DFT results

## Bi2Cd3F10O in #166
r²SCAN+rVV10 results
K0: 96 GPa

## CaGe3 in #63
DFT (r2SCAN) results
K0: 57 GPa

## LiVMoS4 in Pmma
DFT (r2SCAN) results
K0: 65 GPa

## Zn3TeI4 in I-4m2
r²SCAN+rVV10 results
K0: 19 GPa

## Mo3Sb in #223
DFT-PBEsol results
K0: 240 GPa

## Bi8Pd7 in #164
r²SCAN+rVV10 results
K0: 93 GPa

## Mg3N7Sc5 in #160
DFT (r2SCAN) results
K0: 157 GPa

## Ba7Nb4O24RbSc4 in #115
DFT (r2SCAN) results
K0: 157 GPa

## TaRe3N6 in P63/mcm
DFT (r2SCAN) results
K0: 263 GPa

## RbTi3N4 in P63/mmc
DFT (r2SCAN) results
K0: 179 GPa

## CaO3Rh in #12
DFT (r2SCAN) results
K0: 90 GPa

## MgNbIrZn in F-43m
DFT (r2SCAN) results
K0: 172 GPa

## Al4Fe3Mn in #123
DFT (r2SCAN) results
K0: 130 GPa

## Ac5AgS4 in #123
r²SCAN+rVV10 results
K0: 69 GPa

## B5O3N3 in P-62m
DFT (r2SCAN) results
K0: 93 GPa

## Ag2RuTiV4 in #129
DFT-PBEsol results
K0: 170 GPa

## kesterite-type copper zinc silicon selenide
DFT-PBEsol results
K0: 74 GPa

## O8Rh3Zn2 in #166
DFT (r2SCAN) results
K0: 154 GPa

## Hf3Hg2B4 in P-3m1
DFT (r2SCAN) results
K0: 161 GPa

## strontium metaborate (SrB2O4) in #14
r²SCAN+rVV10 results
K0: 122 GPa

## Ge9Pd25 in #147
DFT (r2SCAN) results
K0: 170 GPa

## Ru4Si3Ti in #229
DFT (r2SCAN) results
K0: 278 GPa

## Hf4La3O24RbTa2Te2 in #147
DFT (r2SCAN) results
K0: 91 GPa

## brookite TiO2 in Pbca
DFT (r2SCAN) results
K0: 215 GPa
measured: TiO2 (rutile, P42/mnm): bulk modulus 216 GPa (isothermal)

## In17Ir4Y19 in #83
DFT (r2SCAN) results
K0: 68 GPa

## GdHf6NbO16 in P1
DFT (r2SCAN) results
K0: 161 GPa

## Ru3Zn in #12
DFT (r2SCAN) results
K0: 238 GPa

## AlO6SbSi in #102
DFT (r2SCAN) results
K0: 252 GPa

## AlCr2O6 in #136
DFT (r2SCAN) results
K0: 239 GPa

## C40 NbSi2 in P6222
DFT (r2SCAN) results
K0: 184 GPa
measured: bulk modulus 191.5 GPa (single crystal, resonant ultrasound spectroscopy)

## LiCuSi2B12 in P-1
DFT (r2SCAN) results
K0: 179 GPa

## TiTaOs2 in Fm-3m
DFT (r2SCAN) results
K0: 286 GPa